Calculated properties

Within PBEsol, tetragonal PbNa (space group P4/mmm, #123) is found to have a mass density of 6.949 g/cm^3, a mean distance to the closest neighbouring atom of 3.374 Å, a length of lattice vector a of 3.374 Å, a c-axis lattice parameter of 4.833 Å and an average nearest-neighbor distance at the 12-coordinate Pb site of 3.388 Å.

Within PBEsol, trigonal BAl2P2As (space group P3m1, #156) is found to have a mass density of 3.062 g/cm^3, a mean distance to the closest neighbouring atom of 2.184 Å, a length of lattice vector a of 3.698 Å, a c-axis lattice parameter of 9.234 Å and an average nearest-neighbor distance at the 4-coordinate B site of 2.167 Å.

Within PBEsol, tetragonal barium tungstate is found to have a mass density of 6.481 g/cm^3, a mean distance to the closest neighbouring atom of 1.948 Å, a length of lattice vector a of 5.614 Å, a c-axis lattice parameter of 12.53 Å and an average nearest-neighbor distance at the 8-coordinate Ba site of 2.732 Å. Measurements on it find a density of 6.35 g/cm³ (tetragonal) and a = 5.64, c = 12.7 Å (tetragonal).

Within PBEsol, cubic Al2CuCo (space group Fm-3m, #225) is found to have a mass density of 6.091 g/cm^3, a mean distance to the closest neighbouring atom of 2.500 Å, a length of lattice vector a of 5.773 Å and an average nearest-neighbor distance at the 8-coordinate Co site of 2.500 Å.

Within PBEsol, BAlP2 (space group P-4m2) is found to have a mass density of 2.640 g/cm^3, a mean distance to the closest neighbouring atom of 2.110 Å, a length of lattice vector a of 3.469 Å, a c-axis lattice parameter of 5.212 Å and an average nearest-neighbor distance at the 4-coordinate B site of 2.042 Å.

zincblende gallium antimonide (+1% uniaxial strain along [001]) was studied in PBEsol, where its mass density equals 5.553 g/cm^3, its mean distance to the closest neighbouring atom equals 2.649 Å, its shortest Ga–neighbor distance in the first coordination shell equals 2.649 Å, its maximum first-shell bond length around gallium equals 2.649 Å and its mean ε_trans equals -0.256 %. Experimentally, unstrained GaSb (F-43m) has a density of 5.619 g/cm³ (single crystal, 293 K).

Within PBEsol, tetragonal NbHfC2 (space group P4/mmm, #123) (1 + 1 superlattice) is found to have a mass density of 10.60 g/cm^3, a mean distance to the closest neighbouring atom of 2.254 Å, a length of lattice vector a of 3.204 Å, a c-axis lattice parameter of 4.508 Å, an average bond length from Hf to its 6 closest atoms of 2.261 Å and an average bond length from Nb to its 6 closest atoms of 2.261 Å.

tetragonal ordered K2Te0.5Se0.5 (space group P4/mmm, #123) was studied in PBEsol, where its mass density equals 2.482 g/cm^3, its mean distance to the closest neighbouring atom equals 3.368 Å, its average bond length from Te to its 8 closest atoms equals 3.459 Å and its average bond length from Se to its 8 closest atoms equals 3.350 Å.

tetragonal NiCoSi4 (space group P4/mmm, #123) was studied in PBEsol, where its mass density equals 5.034 g/cm^3, its mean distance to the closest neighbouring atom equals 2.301 Å, its average bond length from Co to its 8 closest atoms equals 2.297 Å and its average bond length from Ni to its 8 closest atoms equals 2.322 Å.

Within PBEsol, HfRuPtSi2 (space group I-4m2) is found to have a mass density of 11.58 g/cm^3, a mean distance to the closest neighbouring atom of 2.457 Å, a length of lattice vector a of 3.929 Å, a c-axis lattice parameter of 9.862 Å and an average nearest-neighbor distance at the 16-coordinate Hf site of 3.077 Å.

Within PBEsol, Ga3AlP4 (space group I-42m) is found to have a mass density of 3.700 g/cm^3, a mean distance to the closest neighbouring atom of 2.357 Å, a length of lattice vector a of 5.447 Å, a c-axis lattice parameter of 10.89 Å and an average nearest-neighbor distance at the 4-coordinate P site of 2.359 Å.

Within PBEsol, InB2N2P (space group I-4m2) is found to have a mass density of 5.070 g/cm^3, a mean distance to the closest neighbouring atom of 1.818 Å, a length of lattice vector a of 3.041 Å, a c-axis lattice parameter of 13.84 Å and an average nearest-neighbor distance at the 4-coordinate In site of 2.131 Å.

tetragonal HgZn2SeTe2 (space group I-4m2, #119) was studied in PBEsol, where its mass density equals 6.567 g/cm^3, its mean distance to the closest neighbouring atom equals 2.590 Å, its length of lattice vector a equals 4.295 Å, its c-axis lattice parameter equals 18.24 Å and its average nearest-neighbor distance at the 4-coordinate Zn site equals 2.562 Å.

Within PBEsol, rhombohedral LaRbS2 (space group R-3m, #166) is found to have a mass density of 4.029 g/cm^3, a mean distance to the closest neighbouring atom of 3.001 Å, a length of lattice vector a of 4.266 Å, a c-axis lattice parameter of 22.63 Å and an average nearest-neighbor distance at the 6-coordinate Rb site of 3.350 Å. Experimentally, LaRbS2 (R-3m) has a = 4.292, c = 22.89 Å (α-NaFeO2 type, X-ray diffraction).

Within r2SCAN, rhombohedral MoWTaC2 (space group R3m, #160) is found to have a mass density of 13.41 g/cm^3, a mean distance to the closest neighbouring atom of 2.140 Å, a length of lattice vector a of 3.066 Å, a c-axis lattice parameter of 22.12 Å and an average nearest-neighbor distance at the 3-coordinate Ta site of 2.143 Å.

Within PBEsol, cubic ordered Zr0.75Ti0.25N (space group Pm-3m, #221) is found to have a mass density of 6.941 g/cm^3, a mean distance to the closest neighbouring atom of 2.243 Å, a length of lattice vector a of 4.487 Å, an average bond length from Ti to its 6 closest atoms of 2.243 Å and an average bond length from Zr to its 6 closest atoms of 2.243 Å.

TaW2 (space group I4/mmm) was studied in PBEsol, where its mass density equals 18.69 g/cm^3, its mean distance to the closest neighbouring atom equals 2.744 Å, its length of lattice vector a equals 3.184 Å, its c-axis lattice parameter equals 9.618 Å and its average nearest-neighbor distance at the 10-coordinate W site equals 2.839 Å.

Within PBEsol, C15 TaV2 (space group Fd-3m) (+3% biaxial strain in the (001) plane) is found to have a mass density of 10.47 g/cm^3, a mean distance to the closest neighbouring atom of 2.610 Å, a shortest V–neighbor distance in the first coordination shell of 2.488 Å, a maximum first-shell bond length around vanadium of 2.568 Å and an out-of-plane strain normal to (001) of -3.534 %.

Within PBEsol, tetragonal Au2LaB2 (space group I4/mmm, #139) is found to have a mass density of 11.86 g/cm^3, a mean distance to the closest neighbouring atom of 2.274 Å, a length of lattice vector a of 4.067 Å, a c-axis lattice parameter of 9.386 Å and an average nearest-neighbor distance at the 4-coordinate Au site of 2.540 Å.

Within PBEsol, hexagonal VW2N3 (space group P-6m2, #187) is found to have a mass density of 13.37 g/cm^3, a mean distance to the closest neighbouring atom of 2.125 Å, a length of lattice vector a of 2.816 Å, a c-axis lattice parameter of 8.327 Å and an average nearest-neighbor distance at the 6-coordinate W site of 2.160 Å.

Within PBEsol, hexagonal HfGeN2 (space group P-6m2, #187) is found to have a mass density of 9.454 g/cm^3, a mean distance to the closest neighbouring atom of 2.265 Å, a length of lattice vector a of 3.123 Å, a c-axis lattice parameter of 5.803 Å and an average nearest-neighbor distance at the 6-coordinate Ge site of 2.424 Å.

CsCl-type rhodium aluminide was studied in PBEsol, where its mass density equals 8.209 g/cm^3, its mean distance to the closest neighbouring atom equals 2.575 Å, its length of lattice vector a equals 2.973 Å and its average nearest-neighbor distance at the 8-coordinate Rh site equals 2.575 Å. In the lab, RhAl (Pm-3m) shows a density of 8.1 g/cm³ (X-ray) and a = 2.986 Å (CsCl type).

Within r2SCAN, trigonal Pd2AuSbSn (space group P3m1, #156) is found to have a mass density of 10.90 g/cm^3, a mean distance to the closest neighbouring atom of 2.717 Å, a length of lattice vector a of 4.493 Å, a c-axis lattice parameter of 5.667 Å and an average nearest-neighbor distance at the 8-coordinate Sb site of 2.914 Å.

Within PBEsol, K2HF (space group P4/mmm) is found to have a mass density of 2.075 g/cm^3, a mean distance to the closest neighbouring atom of 2.694 Å, an average bond length from F to its 6 closest atoms of 2.698 Å and an average bond length from H to its 6 closest atoms of 2.698 Å.

B2 AgSc was studied in PBEsol, where its mass density equals 6.545 g/cm^3, its mean distance to the closest neighbouring atom equals 2.931 Å, its length of lattice vector a equals 3.385 Å and its average nearest-neighbor distance at the 8-coordinate Ag site equals 2.931 Å. Experimentally, it has a = 3.412 Å (experimental lattice constant quoted from earlier work).

Within PBEsol, Sr3Ga3SiGe2H3 (space group R3) is found to have a mass density of 4.871 g/cm^3, a length of lattice vector a of 7.244 Å, a c-axis lattice parameter of 14.59 Å, an average bond length from Ge to its 3 closest atoms of 2.493 Å and an average bond length from Si to its 3 closest atoms of 2.446 Å.

rocksalt scandium nitride (space group Fm-3m, #225) was studied in PBEsol, where its mass density equals 4.396 g/cm^3, its mean distance to the closest neighbouring atom equals 2.233 Å, its length of lattice vector a equals 4.466 Å and its average nearest-neighbor distance at the 6-coordinate Sc site equals 2.233 Å. When it is measured, the density is 4.21 g/cm³ (cubic, theoretical density) and a = 4.505 Å (NaCl type).

trigonal GaScYN3 (space group P3m1, #156) was studied in PBEsol, where its mass density equals 5.870 g/cm^3, its mean distance to the closest neighbouring atom equals 2.237 Å, its length of lattice vector a equals 3.231 Å, its c-axis lattice parameter equals 7.685 Å and its average nearest-neighbor distance at the 6-coordinate Ga site equals 2.199 Å.

Within PBEsol, ZnTe (space group F-43m) (+1.5% biaxial strain in the (001) plane) is found to have a mass density of 5.677 g/cm^3, a mean distance to the closest neighbouring atom of 2.637 Å, a shortest Te–neighbor distance in the first coordination shell of 2.637 Å, a maximum first-shell bond length around tellurium of 2.637 Å and an out-of-plane strain normal to (001) of -1.734 %. In the lab, unstrained ZnTe (F-43m) shows a density of 5.51 g/cm³ (300 K).

Within r2SCAN, hexagonal LuTaS2 (space group P-6m2, #187) is found to have a mass density of 8.342 g/cm^3, a mean distance to the closest neighbouring atom of 2.534 Å, a length of lattice vector a of 3.387 Å, a c-axis lattice parameter of 8.418 Å and an average nearest-neighbor distance at the 2-coordinate Lu site of 2.668 Å.

Within PBEsol, trigonal NbTiB (space group P3m1, #156) is found to have a mass density of 5.975 g/cm^3, a mean distance to the closest neighbouring atom of 2.216 Å, a length of lattice vector a of 3.149 Å, a c-axis lattice parameter of 4.907 Å and an average nearest-neighbor distance at the 6-coordinate B site of 2.218 Å.

Within PBEsol, Zr2TiC3 (space group P-3m1) is found to have a mass density of 6.249 g/cm^3, a mean distance to the closest neighbouring atom of 2.262 Å, a length of lattice vector a of 3.225 Å, a c-axis lattice parameter of 7.857 Å and an average nearest-neighbor distance at the 6-coordinate Zr site of 2.308 Å.